Computed values

ScTiO3 [R3m] by LAK → DOS near EF (about ±0.2 eV) 0.484 states/eV per atom
ordered Hf0.5Zr0.5N [Pmma], (010)-plane biaxial strain: -1.2% by DFT-r2SCAN → DOS near EF (about ±0.2 eV) 0.246 states/eV per atom, strain energy 6.793 meV/atom, direction-averaged in-plane stress σip (positive for tension) -7.512 GPa
hexagonal close-packed titanium by DFT-r2SCAN → DOS near EF (about ±0.2 eV) 0.876 states/eV per atom
NiFe [P4/mmm], [001], [110] shear strain component = +6.75% by DFT-r2SCAN → DOS near EF (about ±0.2 eV) 0.953 states/eV per atom, spin polarisation near the Fermi level -72.17 %, maximum local spin moment 2.842 Bohr magnetons; vs measured: unstrained NiFe (alloy, Fm-3m): ordered moment = 2.6 μB (for Fe, neutron diffuse scattering)
TaWN2 [Pmm2], (010)-plane biaxial strain: +3% by DFT (LDA) → DOS near EF (about ±0.2 eV) 0.441 states/eV per atom, Fermi-surface average of vF 4.769 10⁵ m/s
SnCuO2 [P4mm] by LDA+U → DOS near EF (about ±0.2 eV) 0.399 states/eV per atom, Fermi-surface average of vF 3.471 10⁵ m/s
Ag2Hg [P-6m2] by DFT-r2SCAN → DOS near EF (about ±0.2 eV) 0.302 states/eV per atom
Ge (germanium), 2D sheet by DFT-PBE → DOS near EF (about ±0.2 eV) 0.143 states/eV per atom
ordered W0.5Mo0.5N [P6_3/mmc], +1% uniaxial strain parallel to [1-100] by DFT (LDA) → DOS near EF (about ±0.2 eV) 0.360 states/eV per atom, uniaxial stress (+ tensile, − compressive) 5.221 GPa
Ag2AuSn [Pmm2] by DFT-PBEsol → DOS near EF (about ±0.2 eV) 0.260 states/eV per atom
Ba2CuTlO5 (Tl-1201), (001)-plane biaxial strain: +3% by PBE+D3 (remark: doubtful) → DOS near EF (about ±0.2 eV) 0.692 states/eV per atom
TaNb2CN2 [P-6m2] by TPSS → DOS near EF (about ±0.2 eV) 0.411 states/eV per atom
SnCd2SeTe2 [P3m1] by DFT (LDA) → DOS near EF (about ±0.2 eV) 0.148 states/eV per atom
MnCo3 [Pm-3m] by DFT-PBE → DOS near EF (about ±0.2 eV) 1.364 states/eV per atom, Fermi-surface average of vF 2.771 10⁵ m/s, spin polarisation near the Fermi level 36.78 %, maximum local spin moment 2.168 Bohr magnetons; vs measured: Co0.75Mn0.25 (alloy, Fm-3m): ordered moment = 0.6 μB (for Co, average moment)
SnHgSeTe [Pm], (100)-plane biaxial strain: -1.6% by vdW-DF (remark: doubtful: the k-mesh, or the interpolation on it, may be too coarse) → DOS near EF (about ±0.2 eV) 0.337 states/eV per atom
VNbCN [P4/mmm] by revTPSS → DOS near EF (about ±0.2 eV) 0.541 states/eV per atom, Fermi-surface average of vF 5.297 10⁵ m/s
NbW2CN2 [P3m1] by DFT-PBE → DOS near EF (about ±0.2 eV) 0.325 states/eV per atom
ThCu2Pb2 [P4/nmm] by DFT-r2SCAN → DOS near EF (about ±0.2 eV) 0.310 states/eV per atom
TiMoN2 [P3m1] by DFT (LDA) → DOS near EF (about ±0.2 eV) 0.564 states/eV per atom, maximum local spin moment 0.000 Bohr magnetons
MoN [P63/mmc] by revTPSS → DOS near EF (about ±0.2 eV) 0.369 states/eV per atom
W3Nb [Pm-3m] by DFT-r2SCAN → DOS near EF (about ±0.2 eV) 1.375 states/eV per atom, Fermi-surface average of vF 3.309 10⁵ m/s
hexagonal Ni2In [P6_3/mmc], at 6 GPa by RPBE (remark: doubtful) → DOS near EF (about ±0.2 eV) 0.631 states/eV per atom
PtReS4 [P2/m] by DFT-r2SCAN → DOS near EF (about ±0.2 eV) 0.514 states/eV per atom
CrWMoC2 [R3m] by DFT-PBE → DOS near EF (about ±0.2 eV) 0.624 states/eV per atom, intraband plasma frequency ωp (isotropic average) 4.489 eV, ħω_p,ab 4.930 eV, Drude plasma energy ħω_p along the c axis 3.443 eV, orientationally averaged ρλ figure of merit 9.478 10⁻¹⁶ Ω m², basal-plane resistivity scaling figure of merit (ρ0λ) 7.801 10⁻¹⁶ Ω m²